First-principles data

At the DFT (r2SCAN) level, OsS2 [Pnnm] shows a ΔE_f of -0.47 eV/atom. Measurements on OsS2 (Pa-3) find a formation enthalpy of -146 kJ/mol, or -0.5044 eV/atom (298 K).
At the Meep, on r2SCAN with the gap of HSE06 level, Tl2Ti2O7 [Pnma] (remark: a lower bound) shows an extinction ratio of the wire-grid polariser at a wavelength of 248 nm of 66.1 dB.
According to DFT (r2SCAN), Cu3Al [I4/mmm] (spin-orbit: if heavy) has an electrical resistivity of a square nanowire 8 nm wide at room temperature (r2SCAN, with any SOC correction) of 13.8 μΩ-cm.
According to hybrid DFT (HSE06), orthorhombic LaGaO3 [Pnma] has an average volume per atom of 11.8 Å3/atom. Measurements on LaGaO3 (Pnma) find a volume of 11.74 Å³/atom (diffraction).
At the r2SCAN+rVV10 level, a (110) slab of SbBr4 [P-43m, no. 215] shows a vacuum work function of 6.06 eV.
At the DFT (r2SCAN) level, the (011) surface of NpTa3B4O16 [C222] shows an ionisation energy of 6.96 eV.
At the DFT (r2SCAN) level, a (110) slab of Dy2Ni2PbSb [P-4m2, no. 115] (no spin) shows a specific surface energy of 1.21 J/m².
According to r2SCAN+rVV10, a (100) slab of BaIrP [P213, no. 198] has a specific surface energy of 1.25 J/m².